Computed values

Task: estimate the GGA-PBEsol result for LiTiTe2 (P-3m1).
Answer: V/N 22.3 A^3/atom

Task: estimate the DFT-LDA result for Sn2Si (I41/amd).
Answer: V/N 22.3 A^3/atom

Q: What does DFT-LDA give for full-Heusler LiIrGa2 (at 3 gigapascals)?
A: The V/N is 13.0 A^3/atom.
Measurements on LiIrGa2 (Fm-3m) at ambient pressure find a volume of 13.53 Å³/atom (diffraction).

Task: estimate the GGA-PBEsol result for cubic In3BN4 (No. 215).
Answer: V/N 12.4 A^3/atom

Q: What does MACE-MPA-0 (machine-learned potential) give for Cu (Fm-3m) (+1.6% biaxial strain in the (001) plane)?
A: The V/N is 12.1 A^3/atom.
As measured, unstrained Cu (Fm-3m) has a volume of 11.49 Å³/atom (180 K, diffraction).

Task: estimate the GGA-PBEsol result for wurtzite ZnO (P63mc).
Answer: V/N 11.9 A^3/atom
Measurements on ZnO (P63mc) find a volume of 11.90 Å³/atom (293 K, diffraction).

Task: estimate the SevenNet-l3i5 (machine-learned potential) result for Mo (Im-3m).
Answer: V/N 15.9 A^3/atom
Experimentally, it has a volume of 15.59 Å³/atom (diffraction).

Q: What does r2SCAN meta-GGA give for tetragonal GaB2N2P (No. 119) ((001) biaxial strain, ε = +2.4%)?
A: The V/N is 10.0 A^3/atom.